Compound & Space group & Case & Method & Result & lab value \\
\hline
LiFe(SO₄)F & No. 2 & - & r²SCAN+U & crystal density 3.32 g cm⁻³; energy relative to competing phases 14 meV/atom & LiFe(SO4)F (triclinic, P-1): density 3.23 g/cm³ \\
BaAcTiS₄ & No. 129 & - & hybrid DFT (HSE06) & average volume per atom 27 Å3/atom & - \\
La₂Cr₂B₃ & No. 111 & - & DFT (r2SCAN) & average volume per atom 19 Å3/atom & - \\
Cr₂SiO₄ & No. 70 & - & r²SCAN+U+rVV10 & average volume per atom 11 Å3/atom & volume 10.89 Å³/atom (diffraction) \\
Fe3Pt4Cu & P4/mmm & - & DFT (r2SCAN) & maximum on-site magnetic moment 3.45 μ_B; μ0M 1.19 T; absolute DOS spin polarization at EF 48 %; E(lowest non-FM order) − E(FM) 9 meV per magnetic atom & - \\
GeV₂O₇ & No. 113 & - & r²SCAN+rVV10 & crystal density 3.39 g cm⁻³; energy relative to competing phases 67 meV/atom; atomisation energy per atom 5.64 eV/atom & - \\
NbO₂F & No. 74 & - & DFT (r2SCAN) & formation energy from the elements -3.1 eV/atom & - \\
FeAuF5 & C2/c & - & r²SCAN+rVV10 & K0 32 GPa & - \\
C₂₆H₂₆O₂N₁₀S₁₄(001) & No. 2 & - & r²SCAN+rVV10 & surface energy γ 0.1 J/m^2 & - \\
CuZrO₃ & No. 4 & - & DFT (r2SCAN) & maximum on-site magnetic moment 0.64 μ_B; E(lowest non-FM order) − E(FM) -36 meV per magnetic atom & - \\
YZr₂Te₃ & No. 187 & - & r²SCAN+rVV10 & formation energy from the elements -1.2 eV/atom & - \\
Bi₂Ge₂S₅ & No. 7 & - & r²SCAN+rVV10 & crystal density 5.65 g cm⁻³; energy relative to competing phases 9 meV/atom; atomisation energy per atom 3.55 eV/atom & - \\
Mn3SiSe5 & P21/c & - & r²SCAN+rVV10 & formation energy from the elements -0.7 eV/atom & - \\
CsNa2YAl2V8Si14O46 & P1 & share: 15 & HSE06 with 15% exact exchange & band gap calculated using HSE06 with 15% Hartree–Fock exchange 0.95 eV & - \\
Ti₂RuO₆ & No. 31 & - & r²SCAN+U & modulus of elasticity in shear 111 GPa; E-modulus 290 GPa & - \\
BiPtTiO₆ & No. 33 & - & r²SCAN+rVV10 & magnetic moment 0.1 μ_B/atom & - \\